Q: What does PBEsol give for Co4AlInGaGe (Pmm2)?
A: The magnetic moment per atom is 0.21 μB/atom.

Q: What does LDA give for Mg3TiIr4 (P4/mmm)?
A: The calculated energy band gap is 0.00 eV.

Q: What does HSE06 give for LaCuMnGe2 (I-4m2)?
A: The calculated energy band gap is 0.00 eV.

Task: estimate the G0W0+BSE result for K4H2ClBr (P2/m) (at 4 gigapascals).
Answer: E_b^exc of the direct-exciton ground state 1.090 eV, E_X (lowest bright state) 5.992 eV and n(589 nm) with excitonic effects 1.699

Task: estimate the r2SCAN result for SiO2 (Ima2).
Answer: lowest q = 0 optical phonon frequency ν_opt (minus sign if imaginary) 79.24 1/cm

Q: What does vdW-DF3-opt1 give for Sr4Ir4CdInSi2 (I4mm)?
A: The density of electronic states g(E) within roughly 0.4 eV on either side of the Fermi level is 0.425 states/eV per atom.

Task: estimate the GW (G0W0@r²SCAN) result for SrAsH (P21/m).
Answer: calculated energy band gap 1.71 eV

Q: What does PBEsol give for Y2S3 (C2/c)?
A: The formation energy from the elements is -2.13 eV atom⁻¹.
In experiments on Y2S3 (P21/m), the formation enthalpy is -1180 kJ/mol, or -2.446 eV/atom (298 K).

Q: What does B3LYP+SOC give for Ba4YLu3O10 (C2)?
A: The volume is 18.6 Å³ per atom.

Task: estimate the GFN1-xTB (tight binding) result for ZrMoS4 (Pm) ((001) biaxial strain, ε = -1.5%) (remark: doubtful: it relaxed to a cell whose proportions differ from the given one's by over 8%).
Answer: lowest q = 0 optical phonon frequency ν_opt (minus sign if imaginary) 106.5 1/cm

Task: estimate the r²SCAN+D3(BJ) result for AlPOSe3 (P1) (remark: doubtful).
Answer: electron effective mass 0.81 m_e

Q: What does PBEsol give for B5N4P (I-4) (+2.4% axial strain in the [001] direction)?
A: The volume is 7.0 Å³ per atom.

Q: What does r2SCAN give for Rh2CdZn3 (Cmmm)?
A: The volume is 14.4 Å³ per atom.

Q: What does PBEsol give for Cs2PbCl3I (I4mm) (remark: without LO-TO splitting)?
A: The highest Γ-point phonon frequency is 173 1/cm.

Task: estimate the r²SCAN+SOC result for WAlO4 (Cmmm).
Answer: density of electronic states g(E) within roughly 0.2 eV on either side of the Fermi level 0.166 states/eV per atom

Task: estimate the PBEsol result for Nb2Co5Ni (Cmmm).
Answer: bulk modulus K 233 GPa

Task: estimate the r²SCAN+SOC result for Ba2TlInBr5Cl (P1).
Answer: formation energy from the elements -1.93 eV atom⁻¹

Q: What does r2SCAN give for In2BP3 (I-4m2) (-3% axial strain in the [001] direction) (remark: without LO-TO splitting)?
A: The highest Γ-point phonon frequency is 614 1/cm.

Task: estimate the r²SCAN+rVV10 result for Ge3S4Te2 (P-3m1) (in the Hf3S4Te2 lattice).
Answer: calculated energy band gap 0.00 eV

Q: What does PBEsol give for B4SbAs3 (P-43m)?
A: The κ_l,avg (300 K) is 313.7 W/(m·K) and the average lattice thermal conductivity of the isotopically pure crystal at room temperature is 366.5 W/(m·K).

Task: estimate the HSE06 result for ScInN2 (I4_1/amd) (biaxially strained by +1.5% in the (001) plane, cell otherwise fixed).
Answer: calculated smallest valence-to-conduction band gap at the same k-point 2.630 eV

Q: What does optB88-vdW give for MnCo (Pmma) ((001) biaxial strain, ε = +0.5%)?
A: The density of electronic states g(E) within roughly 0.2 eV on either side of the Fermi level is 1.063 states/eV per atom, the Fermi-surface average of v_F is 2.685 10⁵ m/s, the energy relative to the unstrained structure is 0.915 meV per atom and the mean in-plane stress σ_∥ (positive = tensile) is 2.870 GPa.

Q: What does HSE06 give for α-CdSO4 (Pmn2_1) (at 2 gigapascals)?
A: The calculated energy band gap is 5.31 eV.

Q: What does SevenNet-l3i5 (machine-learned potential) give for FeIr3 (P2/m)?
A: The G_VRH is 128.8 GPa, the isotropic Young's modulus in the Voigt–Reuss–Hill (VRH) scheme is 330.5 GPa, the Voigt-Reuss-Hill Poisson ratio ν_VRH is 0.283, the polycrystalline longitudinal elastic wave velocity v_l is 4.737 km s⁻¹, the v_t (polycrystal) is 2.606 km s⁻¹ and the elastic Debye temperature θ_D is 360.1 K.

Task: estimate the r2SCAN result for InGa2AsBi2 (I-4m2) (in the InGa2AsSb2 lattice).
Answer: nearest-neighbor distance averaged over all atoms 2.610 Å and average distance from the Bi site to its 4 nearest neighbors 2.733 Å

Q: What does LDA give for Pb5SSeTe3 (R3m) (remark: without LO-TO splitting)?
A: The highest Γ-point phonon frequency is 191 1/cm.

Task: estimate the HSE06+D3(BJ) result for TiSn2S6 (C2/m).
Answer: reciprocal of the direction-averaged inverse hole effective mass 0.522 m_e, G_VRH 28.10 GPa, isotropic Young's modulus in the Voigt–Reuss–Hill (VRH) scheme 69.51 GPa and Voigt-Reuss-Hill Poisson ratio ν_VRH 0.237

Task: estimate the r2SCAN result for BaCdOSe (P6_3mc) ((0001) biaxial strain, ε = +1.5%).
Answer: total (electronic + ionic) dielectric constant 11.5

Task: estimate the r2SCAN result for wurtzite AlSb (P63mc) (remark: without LO-TO splitting).
Answer: highest Γ-point phonon frequency 325 1/cm
In experiments on AlSb (F-43m), the highest zone-centre phonon is 319 cm⁻¹ (infrared reststrahlen reflectivity).

Task: estimate the r²SCAN+rVV10 result for MgCdSn2Sb4 (I-4).
Answer: calculated energy band gap 0.32 eV

Task: estimate the HSE06 result for Zn2TiSe2S2 (Fmm2).
Answer: calculated smallest valence-to-conduction band gap at the same k-point 2.388 eV and reciprocal of the direction-averaged inverse hole effective mass 0.691 m_e

Task: estimate the N12 result for K4Cu4SeS3 (Imm2) ((010) biaxial strain, ε = -2.4%).
Answer: volume 21.1 Å³ per atom